First-principles data

Co5Ag3 (space group Pmm2) by PET-OMat-S (machine-learned potential) -> compression modulus 132 GPa
Au8Li (space group I4/mmm), in the Pt8Li lattice by HSE06 -> computed band-gap energy 0.0 eV
W3MoMn8 (space group P3m1) by PBEsol (remark: doubtful: two programs disagree under PBEsol) -> spectral reflectance at 589 nm 63.58 %, extinction coefficient at 589 nm 4.192, extinction coefficient at 193 nm 2.745
C26H8F4N4S2 (space group P21/c), at 1 gigapascals by HSE06+D3 -> lattice parameter along the a axis 7.770 Å, unit cell dimension b 6.866 Å, c-axis length 18.53 Å, density ρ 1.757 g/cm3, average distance from each atom to its closest neighbor 1.237 Å, shortest N–neighbor distance in the first coordination shell 1.155 Å; vs experiment: C26H8F4N4S2 (P21/c): a = 7.963, b = 7.062, c = 19.111 Å (on the paper's own axes)
Sc2ZrTaN4 (space group P2/m), under uniaxial strain of +2.25% in the [001] direction by TASK -> computed band-gap energy 0.0 eV
Nb3V3Fe2 (space group C2/m) by SCAN+rVV10 (remark: doubtful: it includes the strain energy of another functional's geometry) -> formation energy 0.1 eV atom⁻¹
Sr2Y2O2S3 (space group C2/m) by LDA (remark: doubtful: it includes the strain energy of another functional's geometry) -> formation energy -2.9 eV atom⁻¹
La4SeS3O4 (space group Cm) by LAK -> computed direct gap E_g,dir 2.451 eV
NbMnNiAl (space group F-43m), in the NbMnIrAl lattice by r2SCAN -> net magnetic moment μ 0.7 μB per atom
B2S3 (space group P3121) by r2SCAN (remark: doubtful) -> direction-averaged hole mass m_h (harmonic mean) 2.787 m_e
In3N2As (space group I-4m2) by PBEsol -> electronic DOS in a window of about ±0.2 eV centered on the Fermi energy 0.180 states/eV per atom, Hill-averaged shear modulus G_H 26.99 GPa, VRH-averaged elastic modulus E 74.11 GPa, elastic stiffness c11 134.6 GPa, elastic stiffness c12 79.12 GPa, elastic stiffness c13 85.90 GPa
CSe2 (space group Pnma) by PET-MAD-S 1.6+D3(BJ) (machine-learned potential) -> V/N 29 Å^3/atom
SiGe5N8 (space group Pm), [001]–[010] shear strain: +1.8% by HSE06 (remark: doubtful: two programs disagree under PBEsol) -> direction-averaged hole mass m_h (harmonic mean) 7.272 m_e
Ca4V3O10 (space group I4/mmm), in the Sr4V3O10 lattice by r2SCAN -> net magnetic moment μ 0.2 μB per atom
M'-type GdTaO4 by r2SCAN (remark: doubtful: it includes the strain energy of another functional's geometry) -> formation energy -3.5 eV atom⁻¹
VAg8 (space group I4/mmm), without spin polarization by BEEF-vdW -> electronic DOS in a window of about ±0.4 eV centered on the Fermi energy 1.016 states/eV per atom, energy relative to the solution obtained from ferromagnetic initial spins 934.3 meV per V atom
Nb8Co4SnSb3 (space group Cm), -3.6% biaxial strain parallel to (100) by r2SCAN -> longest Sb bond length in the first coordination shell 2.965 Å, strain component in the direction normal to (100) 4.544 %
Ge3O4 (space group Pbam) by r2SCAN -> density ρ 5.151 g/cm3, average distance from each atom to its closest neighbor 1.927 Å, lattice parameter along the a axis 7.406 Å, unit cell dimension b 8.431 Å, c-axis length 2.911 Å, average Ge-site bond length (first coordination sphere) 2.068 Å
Mg2CdSe2Te (space group Cmc21) by r2SCAN -> computed direct gap E_g,dir 2.449 eV
Ni5Si3 (space group Cmmm) by PBEsol -> formation energy -0.6 eV atom⁻¹
ZrTa5Si4 (space group P4/m) by PET-OMat-S (machine-learned potential) -> elastic stiffness c44 124.9 GPa, ν_H 0.260, polycrystalline P-wave velocity 5.477 km s⁻¹, v_t (polycrystal) 3.121 km s⁻¹, Debye temperature derived from elastic moduli 407.5 K
ZrTa5C4 (space group P3m1) by SCAN -> electronic DOS in a window of about ±0.2 eV centered on the Fermi energy 0.541 states/eV per atom
LiMnSb (space group P4/nmm) by LDA (remark: not the ground state) -> electronic DOS in a window of about ±0.2 eV centered on the Fermi energy 0.790 states/eV per atom, spin polarisation in the vicinity of the Fermi level -23.31 %, highest spin magnetic moment among all atomic sites 3.282 μ_B, magnetocrystalline anisotropy energy (MAE, easy axis positive) 0.064 meV per atom, magnetocrystalline anisotropy energy density (positive for an easy axis) 0.491 MJ/m³, m_L (most magnetic element) 0.063 μ_B
MgCdHg2Te4 (space group P3m1) by LDA (remark: doubtful: the gap is so narrow that the bands may be crossed or inverted) -> computed direct gap E_g,dir 0.045 eV
SnSSe (space group R3m), in the WSSe lattice by rVV10 -> electronic DOS in a window of about ±0.2 eV centered on the Fermi energy 0.461 states/eV per atom
triclinic Mg2V2O7 by HSE06 -> computed band-gap energy 4.6 eV
Si3GeC4 (space group Amm2), at 3 gigapascals by LDA -> computed band-gap energy 1.8 eV
double perovskite Ba2ScNbO6 by r2SCAN -> computed direct gap E_g,dir 3.238 eV
SeO2 (space group Pmc21), -1.5% biaxial strain parallel to (100) by HSE06+D3 -> computed direct gap E_g,dir 5.516 eV, median of the optical transition energies 9.161 eV, strain energy E_s 1.535 meV per atom, avg. in-plane stress (+ = tension) -0.743 GPa
Ba2Ti2SnO8 (space group C2/m) by PBEsol -> direction-averaged hole mass m_h (harmonic mean) 1.379 m_e
In2Ga2Bi2AsSb (space group C2) by HSE06 (remark: doubtful: it includes the strain energy of another functional's geometry) -> formation energy -0.2 eV atom⁻¹
pyrite PtN2, under uniaxial strain of +1.5% in the [001] direction by r2SCAN (remark: doubtful) -> direction-averaged hole mass m_h (harmonic mean) 0.248 m_e